First-principles data

[rev-vdW-DF2] monoclinic ScHO2 (No. 11): atomic volume = 9.0 Å³/atom
[DFT-PBE] CuPt-type InGaP2: atomic volume = 23.6 Å³/atom
[PW91] cubic LiCaZn2 (No. 216): formation energy per atom = -0.17 eV/atom
[SevenNet-0 (machine-learned potential)] wurtzite GaAs (P63mc), -0.8% uniaxial strain along [1-100]: lowest ω_opt(Γ) (< 0 if imaginary) = 65.25 cm-1
[PET-OMat-S (machine-learned potential)] Ti3WCo8 (R3m) (remark: without LO-TO splitting): maximum zone-center phonon frequency (no LO-TO splitting) = 374 cm-1
[DFT-PBEsol] trigonal NiCuSn2 (No. 164), on the lattice of AuCuSn2: electronic DOS in a window of about ±0.4 eV centered on the Fermi energy = 0.507 states/eV per atom
[PET-MAD-S 1.6 (machine-learned potential)] trigonal CuInNF (No. 156): atomic volume = 15.2 Å³/atom
[DFT-PBE] monoclinic LiAgP2S6 (No. 5), -1.5% biaxial strain in the (010) plane: electron effective mass = 1.62 m0
[DFT-HSE06] orthorhombic K2Te3 (No. 62), +2.25% biaxial strain in the (001) plane (remark: doubtful: the k-points may have missed a band edge, or a crossing of bands): calculated energy band gap = 1.46 eV
[DFT-r2SCAN] GaTe, freestanding sheet, on the lattice of GaSe: E_vac − E_VBM = 4.67 eV
[DFT-r2SCAN] tetragonal Cd3BN3 (No. 123), -1% uniaxial strain along [100]: atomic volume = 13.4 Å³/atom
[MACE-MPA-0 (machine-learned potential)] tetragonal Ba2AsTaO6 (No. 123): elastic stiffness c44 = 61.64 GPa, ν_VRH = 0.265, vL (polycrystal) = 5.354 km s⁻¹, polycrystalline shear wave velocity = 3.026 km s⁻¹, Debye temperature from elastic constants = 409.5 K
[PET-MAD-S 1.6 (machine-learned potential)] SnSi4C5 (R3m): bulk modulus = 194 GPa
[SevenNet-l3i5 (machine-learned potential)] orthorhombic Cd3Se2Te (No. 44): atomic volume = 31.9 Å³/atom
[DFT-PBEsol] tetragonal Mn5Co4Ni (No. 123): spin polarization ratio near the Fermi energy = 64.02 %, largest on-site spin moment = 3.161 μ_B
[DFT-PBEsol] tetragonal Ba2InAsO6 (No. 123): calculated energy band gap = 0.00 eV
[PET-MAD-S 1.6 (machine-learned potential)] orthorhombic TlGaPAs (No. 25): lowest ω_opt(Γ) (< 0 if imaginary) = 51.68 cm-1
[HSE06@PBE] GeTe, sheet: E_vac − E_VBM = 4.10 eV
[DFT-PBE] monoclinic Ge3C2 (No. 8): calculated energy band gap = 0.00 eV
[DFT-PBE] monoclinic CdZnW2O8 (No. 3), +1.6% biaxial strain in the (100) plane, other dimensions held (remark: doubtful): hole conductivity effective mass (directional harmonic mean) = 2.721 m0
[HSE06@PBE] trigonal CdZnSSe (No. 156), +1% biaxial strain in the (0001) plane: calculated energy band gap = 1.99 eV; vs experiment: Cd0.5Zn0.5S0.5Se0.5 (wurtzite, P63mc): band gap 2.45 eV (film, 300 K, optical transmission)
[DFT-PBEsol] rhombohedral ScInO3 (No. 155), +0.5% uniaxial strain along [1-100]: length of lattice vector a = 5.417 Å, unit-cell parameter c = 14.43 Å, calculated density = 5.665 g cm⁻³, average nearest-neighbor distance = 2.092 Å, smallest first-neighbour distance of scandium = 2.065 Å, distance from Sc to its farthest first-shell neighbor = 2.188 Å
[DFT-PBE] 1T-IrTe2, +1.5% uniaxial strain along [11-20]: electronic DOS in a window of about ±0.2 eV centered on the Fermi energy = 0.588 states/eV per atom, mean magnitude of the group velocity on the Fermi surface = 5.740 10⁵ m/s
[DFT (LDA)] hexagonal TiMo2N3 (No. 194) (remark: doubtful: it includes the strain energy of another functional's geometry): formation energy per atom = -1.22 eV/atom
[DFT-r2SCAN] orthorhombic Mg3SnSe2Te2 (No. 47): length of lattice vector a = 4.103 Å, lattice parameter b = 5.987 Å, unit-cell parameter c = 8.252 Å, calculated density = 4.954 g cm⁻³, average nearest-neighbor distance = 2.872 Å
[PW91] ScBiO2Te (I4mm): calculated energy band gap = 0.68 eV
[rSCAN] tetragonal GdNi2B2C (No. 139): electronic DOS in a window of about ±0.2 eV centered on the Fermi energy = 0.415 states/eV per atom, spin polarization ratio near the Fermi energy = -0.05 %, largest on-site spin moment = 6.780 μ_B
[PET-OMat-S (machine-learned potential)] orthorhombic TiMo (No. 65), -0.5% biaxial strain in the (001) plane: atomic volume = 15.9 Å³/atom
[AM05] Ga6P5As (P3m1) (remark: doubtful: it includes the strain energy of another functional's geometry): formation energy per atom = -0.39 eV/atom
[DFT (LDA)] A15 V3Pb (No. 223): electronic DOS in a window of about ±0.2 eV centered on the Fermi energy = 1.559 states/eV per atom
[SevenNet-l3i5 (machine-learned potential)] perovskite TiFeO3 (No. 62) (remark: not the ground state): atomic volume = 10.4 Å³/atom; vs experiment: TiFeO3 (R-3): volume 10.53 Å³/atom (diffraction)
[DFT (LDA)] Cr2MnP3 (P-3m1) (remark: doubtful: it includes the strain energy of another functional's geometry): formation energy per atom = -0.58 eV/atom